| crystal | symmetry | theory | formation energy per atom [eV per atom] | experimental value |
|---|---|---|---|---|
| TiNiIr | P6₃/mmc | r²SCAN | -0.72 | - |
| AgCu₂PdF₈ | C2/m | r2SCAN+U | -1.61 | - |
| CaZn₂(O₂)(PO₄)₂ | Pbcn | r²SCAN | -2.12 | - |
| HoCd₂ | P6/mmm | r²SCAN | -0.37 | - |
| Fr₂RbAt₃ | P3̄m1 | r2SCAN+rVV10 | -1.50 | - |
| Sc2O3 | Pna21 | r²SCAN | -3.76 | Sc2O3 (Ia-3): formation enthalpy = -1908 kJ/mol, or -3.956 eV/atom (298 K, Kubaschewski thermochemical tables) |
| MoGa5 | P6322 | r²SCAN | -0.04 | - |
| PtVTe₂ | P2₁/c | r2SCAN+rVV10 | -0.38 | - |